Computed values

crystal  space group  case  theory  remark  result  experimental value
CdPt2Ca2  Immm, orthorhombic  -  r2SCAN meta-GGA  -  ΔEf -0.89 eV per atom  -
MgAu3  Pmmn  -  DFT (PBEsol)  -  volume per atom 16.9 Å³ per atom  MgAu3 (Cmcm): volume 16.92 Å³/atom (diffraction)
Au5Ti  Cmmm, orthorhombic  -  PET-OMat-S (machine-learned potential)  -  elastic-constant Debye temperature TD 160.1 K  -
PtNbTa  Fmmm, orthorhombic  -  HSE06 hybrid DFT  -  volume per atom 17.5 Å³ per atom  -
NiCoVSi3  R3m, rhombohedral  -  DFT (PBEsol)  -  ΔEf -0.51 eV per atom  -
CsCl-type YMg  -  -  WC  -  DOS within ~0.4 eV of EF 1.060 states/eV per atom  -
Cu2SnSTe2  Imm2  -  DFT (PBEsol)  -  DOS within ~0.4 eV of EF 0.267 states/eV per atom  -
GaAlAu2Ba  P2_1/m, monoclinic  2 + 2 superlattice  DFT (PBEsol)  doubtful  optical constant n at 589 nm 1.914  -